Calculated properties

PBEsol+D3 gives AuO<sub>2</sub>P (space group Pm, #6) a mean electron mass of 0.90 m_e.
LDA predicts that PuTl<sub>3</sub> (space group Pm-3m, #221) (remark: doubtful: the result may have an error that comes from the set-up or the analysis) has a largest spin moment on one atom of 5.262 μB.
GAM predicts that Sc2Au2Zn3 (space group C2/m) (+2.4% biaxial strain in the (100) plane) has a density of states within about 0.2 eV of the Fermi level of 0.510 states/eV per atom.
HSE predicts that a two-dimensional crystal of SSeTi (+1% in-plane uniaxial strain perpendicular to the shortest lattice vector) (remark: doubtful: the step to a band edge, which was taken from another method's bands, may not hold here) has a calculated band gap of 0.00 eV.
HSE06+D3(BJ) gives ordered Hf<sub>0.5</sub>Zr<sub>0.5</sub>S<sub>1.25</sub>Te<sub>0.75</sub> (space group Pm, #6) (uniaxial strain ∥ [001]: -2.4%) a calculated band gap of 0.00 eV.
r²SCAN predicts that Ag<sub>3</sub>AuTi<sub>3</sub> (space group Cmmm, #65) (remark: doubtful: it includes the strain energy of another functional's geometry) has an energy of formation of -0.13 eV/atom.
GGA-PBEsol predicts that BiTh (space group R-3m, #166) (uniaxial strain ∥ [0001]: +2%) has a volume of 30.0 Å³/atom.
HSE predicts that CdMnGe (space group P4/nmm) has a calculated band gap of 0.00 eV.
PET-MAD-S 1.6 (machine-learned potential) gives AgInSr (space group P-62m, #189) a bulk modulus of 39 GPa.
r²SCAN gives MnNiPd (space group C2/m, #12) (under an applied pressure of 7.5 GPa) a lattice constant a of 9.290 Å, a lattice constant b of 2.779 Å, a lattice constant c of 6.307 Å, a density of 9.512 g/cm³, a mean distance to the nearest neighbour of 2.501 Å and a shortest distance from Mn to its first shell of neighbours of 2.452 Å.
r²SCAN predicts that orthorhombic perovskite KNbO<sub>3</sub> has a volume of 13.0 Å³/atom. As measured, it has a volume of 12.94 Å³/atom (diffraction).
GGA-PBEsol predicts that Ba<sub>2</sub>BiLi<sub>2</sub>Sb (space group P-6m2, #187) (+3% shear deformation between [0001] and [11-20]) has a hole mass (harmonic mean over directions) of 0.151 m_e, an energy relative to the unstrained cell of 2.377 meV/atom and a shear stress of 0.806 GPa.
PET-OMat-S (machine-learned potential) gives Co<sub>2</sub>RuSi<sub>3</sub>Ti<sub>3</sub> (space group Cm, #8) a shear modulus (Hill average) of 32.87 GPa, a Young's modulus (Hill average) of 91.62 GPa, a Poisson's ratio (Hill average) of 0.394, a longitudinal speed of sound in a polycrystal of 5.878 km/s, a transverse speed of sound in a polycrystal of 2.463 km/s and an elastic Debye temperature of 334.7 K.
HSE gives FeO<sub>6</sub>RuSr<sub>2</sub> (space group C2/m, #12) (uniaxial strain ∥ [100]: -1%) (remark: doubtful: two programs disagree under PBEsol) a net moment of 0.80 μB/atom.
rVV10 predicts that C<sub>12</sub>H<sub>12</sub>I<sub>4</sub>CuN<sub>2</sub> (space group P-1, #2) has a volume of 13.7 Å³/atom.
r²SCAN gives Ag3CuRu2 (space group Amm2) a longest distance from Ru to its first shell of neighbours of 2.963 Å.
r²SCAN gives GeNi<sub>3</sub>PdRu<sub>2</sub>Si<sub>2</sub> (space group Amm2, #38) (Amm2 site ordering, fraction of unlike pairs = 67%) a calculated band gap of 0.00 eV.
MACE-MPA-0 (machine-learned potential) gives FePdS2 (space group P-6m2) (-3% uniaxial strain along [0001]) an energy relative to the unstrained cell of 11.20 meV/atom and a uniaxial stress, positive in tension of -7.766 GPa.
PBEsol+DMFT gives gamma AlTi (+3% shear deformation between [110] and [001]) a largest lasting moment of a d shell in the paramagnet of 0.296 μB, a largest instantaneous moment of a d shell of 1.660 μB and a mass enhancement of the quasiparticles of 1.303.
r2SCAN+D3(BJ) gives Nb<sub>2</sub>PtS<sub>6</sub> (space group C2/m, #12) (biaxially strained by -1.2% in the (001) plane) a longest distance from Nb to its first shell of neighbours of 2.612 Å and a strain normal to the (001) plane of 0.318 %.
GGA-PBEsol predicts that AlTaO4 (space group P1) has a hole mass (harmonic mean over directions) of 2.829 m_e.
r²SCAN predicts that C<sub>2</sub>I<sub>4</sub>O<sub>2</sub>Pt<sub>2</sub> (space group C2/c, #15) (biaxially strained by -0.75% in the (001) plane) has a calculated band gap of 1.84 eV.
rVV10 predicts that MoSe<sub>6</sub>VW (space group P3m1, #156) (lattice fixed to that of NbWMoSe<sub>6</sub>) has a bulk modulus of 42 GPa.
r²SCAN predicts that Pt<sub>3</sub>V (space group I4/mmm, #139) (lattice fixed to that of VAg<sub>3</sub>) has a net moment of 0.32 μB/atom. As measured, unstrained Pt3V (I4/mmm) has a saturation moment per atom of 0.025 μB (4.2 K, high-field magnetization to 150 kOe).